| crystal | symmetry | case | theory | remark | result | lab value |
|---|---|---|---|---|---|---|
| intermetallic ZrCuSn | P63mc, #186 | - | SOGGA | doubtful: it includes the strain energy of another functional's geometry | ΔEf -0.5 eV/atom | - |
| intermetallic Zr6AuSn | Pm-3, #200 | - | DFT-PBEsol | - | mean density of states in a window of roughly ±0.4 eV centred on EF 0.830 states/eV per atom | - |
| RuB | P-6m2 | - | optPBE-vdW | - | computed band-gap energy 0.0 eV | - |
| BaPbAl4S8 (barium lead aluminum sulfide) | P422, #89 | - | DFT-PBEsol | - | average volume per atom 24 Å^3/atom | - |
| SrAuP (strontium gold phosphide) | Cmc21, #36 | - | DFT-PBEsol | - | bulk modulus 46 GPa | - |
| (10-10)-oriented Ge1 Sb2 Zr6 surface | P-62m, #189 | 13.0 Å thick film | DFT (r2SCAN) | - | vacuum work function 3.7 eV | - |
| Rb2Pd3S4 (rubidium palladium sulfide) | Fddd, #70 | - | DFT-PBEsol | - | computed Eg (direct) 1.362 eV | - |
| Ba2AlTe4 (barium aluminum telluride) | P21/m, #11 | V(Ba)× (8-fold site), 28-atom cell, chemical potentials of the pure elements | AM05 | doubtful: it includes the strain energy of another functional's geometry | ΔEf 5.2 eV | - |
| (010)-oriented ordered Zr0.5Ti0.5O2 surface | P2/c, #13 | 10.2 Å thick film | PBEsol+U | - | E_vac − E_CBM 4.4 eV | - |
| CoPt3Cu2 | Pmm2 | neutral Co-on-Pt antisite (next to 4 Co, 1 Cu and 7 Pt), 36-atom cell, from the pure elements | DFT (r2SCAN) | - | ΔEf 0.0 eV | - |
| FeBi2F8 (iron bismuth fluoride) | C2/m, #12 | (010) surface, 7.3 Å thick film | DFT-PBEsol | - | E_vac − E_VBM 4.0 eV | - |
| (110)-oriented intermetallic Ta5W3 surface | P4/mmm, #123 | 4.6 Å thick film | hybrid DFT (HSE06) | - | computed band-gap energy 0.0 eV | - |
| PbO (lead oxide) | P63mc, #186 | - | r2SCAN+rVV10 | - | average volume per atom 21 Å^3/atom | PbO (P4/nmm): volume = 19.84 Å³/atom (diffraction) |
| Co3Si | P63/mmc | V substituting for Co, 1 in 18 | hybrid DFT (HSE06) | - | mean density of states in a window of roughly ±0.4 eV centred on EF 0.464 states/eV per atom | - |
| intermetallic WPt6Zn | P4/mmm, #123 | He(i)×, 32-atom cell, chemical potentials of the pure elements | vdW-DF3-opt2 | doubtful: it includes the strain energy of another functional's geometry | ΔEf 4.4 eV | - |
| intermetallic Pd6Al5 | Immm, #71 | - | MEAM (force field) | - | bulk modulus 144 GPa | - |
| (010)-oriented intermetallic Sc3Rh surface | Pnma, #62 | 8.4 Å thick film | DFT (r2SCAN) | - | mean density of states in a window of roughly ±0.2 eV centred on EF 1.350 states/eV per atom | - |
| V4AuAsN2 | P-6m2 | (11-20) surface, 7.5 Å film | DFT-PBEsol | - | mean density of states in a window of roughly ±0.2 eV centred on EF 0.825 states/eV per atom | - |
| CaLa2SnO6 | R-3 | - | AM05 | - | computed largest spacing between adjacent energy levels near the Fermi level 4.013 eV; computed highest occupied to lowest unoccupied eigenvalue gap 4.013 eV | - |
| intermetallic Sc2FeIn | P4/mmm, #123 | - | PET-OMat-S (machine-learned potential) | - | lowest zone-center optical phonon frequency (negative if imaginary) 118.1 1/cm | - |
| ordered In0.5Al0.5Cl3 | C2, #5 | two-dimensional structure, 2 monolayers | r2SCAN+D3(BJ) | - | E_vac − E_CBM 3.8 eV | - |
| Pt1 S8 Se2 Sn4 | Cm, #8 | - | PET-MAD-S 1.6+D3(BJ) (machine-learned potential) | - | GH 20.71 GPa; Hill-averaged Young's modulus 52.09 GPa; VRH Poisson's ratio 0.257 | - |
| Zn6InGa8 | R-3 | (0001) surface, 9.4 Å film | DFT (LDA) | doubtful: it includes the strain energy of another functional's geometry | surface energy 0.7 J/m2 | - |
| BiMnO3 (bismuth manganese oxide) | Pnma, #62 | (100) surface, 11.2 Å thick film | hybrid DFT (HSE06) | doubtful: it includes the strain energy of another functional's geometry | surface energy 0.2 J/m2 | - |
| MAX-phase Zr2InN | - | Cl(N), 1-in-8 replacement | DFT (r2SCAN) | - | unit-cell edge length a 3.323 Å; lattice parameter c 14.97 Å; average of the 6 shortest interatomic distances from the doping site 2.474 Å; change in cell volume per atom 2.349 % | - |
| (11-20)-oriented intermetallic Ru2Co surface | P-6m2, #187 | 7.9 Å thick film | hybrid DFT (HSE06) | - | mean density of states in a window of roughly ±0.2 eV centred on EF 0.524 states/eV per atom; spin polarisation of the electronic states near the Fermi level 4.14 %; maximum spin magnetic moment on a single atom 2.238 Bohr magnetons | - |
| Nb1 S3 Se1 Sn1 | P3m1, #156 | Sb(Sn) (next to 6 S), 1-in-6 replacement | optB88-vdW | - | mean density of states in a window of roughly ±0.4 eV centred on EF 0.415 states/eV per atom | - |
| Mn4Pt2CuAg | C222 | - | HISS | not the ground state | computed band-gap energy 0.0 eV | - |
| (10-10)-oriented intermetallic AgAl5 surface | P-3m1, #164 | 12.4 Å thick film | PET-OMAD-S (machine-learned potential) | - | surface energy 1.0 J/m2 | - |
| (0001)-oriented intermetallic Fe2Ga3 surface | P-3m1, #164 | 4.9 Å thick film | DFT-PBEsol | - | vacuum work function 4.6 eV | - |
| ordered W0.5Mo0.5CuAl4 | P312, #149 | - | hybrid DFT (HSE06) | - | mean density of states in a window of roughly ±0.4 eV centred on EF 0.432 states/eV per atom | - |
| Ni2CuAgSn2 | Amm2 | - | SG4 | - | mean density of states in a window of roughly ±0.4 eV centred on EF 0.515 states/eV per atom | - |